Computed values

Compound, Symmetry, System, Method, Atomic volume [Å³ per atom], experiment
tetragonal Ni2InAuSn2, "P-4m2, #115", -, HISS, 18.5, -
K2MgHfTe4, I-42m, -, r²SCAN, 35.2, -
tetragonal YbNi2Si2, "I4/mmm, #139", biaxially strained by +0.75% in the (100) plane, HSE, 15.1, -
monoclinic CsLi2Cl2I, "P2_1/m, #11", -, GGA-PBEsol, 30.6, -
rhombohedral tantalum hemicarbide, "R-3m, #166", -, GGA-PBEsol, 13.7, "Ta2C (P-3m1): volume = 13.77 Å³/atom (293 K, diffraction)"
hexagonal Nb2NiAl3, "P6_3/mmc, #194", -, OFR2, 14.6, -
In2Ga2AsP3, P3m1, -, HSE, 23.6, -
DyAu3Ga2, P6/mmm, -, GGA-PBEsol, 19.2, -
orthorhombic W2PtAg, "Amm2, #38", -, r²SCAN, 15.8, -
SrBaCu2As2, P-3m1, -, WC, 23.3, -
InAl3Ga3P4Sb3, Cm, -1.5% biaxial strain in the (001) plane, r²SCAN, 24.0, -
orthorhombic Rb2K3NaO2Te, "Pmm2, #25", -, GGA-PBEsol, 32.2, -
orthorhombic Mg2Sn4S5Se, "Pmm2, #25", -, r²SCAN+SOC, 23.1, -
MgZn4SSe4, I-4m2, +1% uniaxial strain along [001], SevenNet-l3i5 (machine-learned potential), 23.6, -
tetragonal Zn2SSe, "I-42d, #122", biaxially strained by +1% in the (110) plane, r²SCAN, 21.4, -
trigonal InSiCN, "P3m1, #156", -, TM, 12.5, -
Na2Cu2SeTe, P-6m2, -, HSE, 22.4, -
orthorhombic MgCdS2, "Pmmn, #59", -, PET-OMat-S (machine-learned potential), 19.4, -
tetragonal LiBeAs, "P4/nmm, #129", -, PET-MAD-S 1.6 (machine-learned potential), 14.3, volume = 14.57 Å³/atom (diffraction)
LaCu4In, F-43m, -, WC, 16.2, -
cubic Sr4As, "Pm-3m, #221", -, WC, 43.4, -
MgZnSn, P63mc, -, DFT-LDA, 20.6, -
Fe5Sn, P-3m1, -, PET-OMat-S (machine-learned potential), 13.0, -
tetragonal AgScGeO4, "I-4, #82", -, HSE, 16.6, -